First-principles data

Task: estimate the r2SCAN+D4 result for TlBiTe2 (R-3m).
Answer: volume per atom 36.0 Å³/atom

Q: What does RPBE give for neodymium tetraboride (P4/mbm)?
A: The volume per atom is 11.0 Å³/atom.
As measured, it has a volume of 10.56 Å³/atom (diffraction).